DFT results

cubic Na$_{2}$MoO$_{4}$, (100) surface by r²SCAN -> ionization potential (IP) 6.7 eV
PaAl$_{2}$ in P6/mmm by r²SCAN -> formation energy -0.3 eV atom⁻¹
MnAs$_{2}$O$_{4}$ in P4$_{2}$/mbc by r2SCAN+U -> mass density 4.20 g/cc, decomposition energy (negative if stable) 18 meV/atom
CsHf$_{2}$Te$_{3}$Se in R$\bar{3}$m by r2SCAN+rVV10 -> compression modulus 28 GPa
AcC$_{9}$ in P$\bar{3}$m1 by r2SCAN+D4 -> volume 11 Å³ per atom
AgNb$_{2}$O$_{6}$ in Pbcn by r²SCAN -> volume 12 Å³ per atom
Ni$_{3}$Ga$_{2}$Ge in P$\bar{6}$m2, (0001) surface, another termination, nonmagnetic calculation by r²SCAN -> surface formation energy 1.6 J/m2
Ca4MgTe5 in R-3m by DD-RSH-CAM with spin-orbit coupling -> computed E$_{g}$^dir − E$_{g}$ (DD-RSH-CAM) 0.79 eV
Ag7MnTiV7O8F32 in P1 by r²SCAN -> compression modulus 29 GPa
Zr$_{3}$InN in Cmcm, (001) surface by r2SCAN+rVV10 -> surface formation energy 2.0 J/m2
Sc$_{4}$ZrN$_{5}$ in I4/m, (310) surface by r²SCAN -> surface formation energy 1.4 J/m2
Ba$_{2}$HfTiO$_{6}$ in Fm$\bar{3}$m by HSE06 -> computed minimum direct band gap 4.03 eV, computed fundamental gap including spin–orbit effects 4.00 eV, mass density 7.34 g/cc, decomposition energy (negative if stable) 5 meV/atom; vs observed: BaHf0.5Ti0.5O3 (alloy, amorphous): optical gap = 4.6 eV (film, direct allowed transition fit, spectroscopic ellipsometry)
MnGa$_{3}$O$_{6}$ in P$\bar{1}$ by r²SCAN -> modulus of elasticity in shear 68 GPa, elastic modulus (E) 180 GPa
Na$_{9}$CaZr$_{24}$N$_{36}$ in P2/m by r²SCAN -> net magnetization 0.0 μB per atom
W$_{7}$MoSe$_{16}$ in P$\bar{6}$m2 by r2SCAN+rVV10 -> formation energy -0.6 eV atom⁻¹
AgBiNiTeO$_{6}$ in Pc by r2SCANh -> computed E$_{g}$ 3.1 eV
Sr$_{2}$MgRuSi$_{2}$ in P4/nmm by PBEsol -> volume 23 Å³ per atom
Ga$_{2}$SeS$_{2}$ in P$\bar{3}$m1 by r2SCAN+rVV10 -> net magnetization 0.0 μB per atom
Ta$_{3}$Co$_{2}$Au$_{2}$ in I4/mmm by r²SCAN -> net magnetization 0.0 μB per atom
Zn$_{3}$BeTe$_{4}$ in Pmn2$_{1}$ by HSE06 -> computed E$_{g}$ 2.6 eV
HgAs$_{2}$O$_{6}$ in P$\bar{3}$1m by r2SCAN+rVV10 -> formation energy -1.2 eV atom⁻¹
LaSi in Cmcm by PBEsol -> volume 25 Å³ per atom; vs observed: LaSi (Pnma): volume = 25.16 Å³/atom (diffraction)
GdZr7O15F in P1, temperature: 1000 by PET-OMat -> maximum minus minimum axial CTE (300–1000 K, uMLIP MD) 18.6 ppm/°C
trirutile Al$_{2}$TeO$_{6}$ by r²SCAN -> mass density 5.32 g/cc, decomposition energy (negative if stable) -128 meV/atom, energy of cohesion 5.32 eV atom⁻¹